DFT results

When Pb<sub>5</sub>S<sub>2</sub>SnTe<sub>4</sub> in Pm, #6 (biaxially strained by -1.2% in the (100) plane) is calculated with EV93, the computed E<sub>gap</sub> is 0.72 eV.

When open-framework Si (Si24) (applied [010]–[001] shear of +3.38%) is calculated with LDA, the computed E<sub>gap</sub> is 0.35 eV. Experimentally, unstrained Si (Cmcm) has a band gap of 1.29 eV (powder, optical absorption edge).